[PBE+D3(BJ)] HfSnS4 (space group P2/m): V/N = 22.2 A^3/atom
[SevenNet-0 (machine-learned potential)] lanthanum titanium oxide La2TiO5 (space group #62), (010) in-plane biaxial strain of +1%: V/N = 15.9 A^3/atom [measured: unstrained La2TiO5 (Pnma): volume = 15.47 Å³/atom (diffraction)]
[MACE-MPA-0 (machine-learned potential)] magnesium zinc oxide Mg2ZnO3 (space group #156), P3m1 ordering, 17% unlike pairs: V/N = 12.2 A^3/atom
[rigid-ion Morse (force field)] scandium orthoaluminate (ScAlO3) (space group #12), (001) in-plane biaxial strain of +0.75%: V/N = 10.5 A^3/atom [measured: unstrained ScAlO3 (Pnma): volume = 9.30 Å³/atom (diffraction)]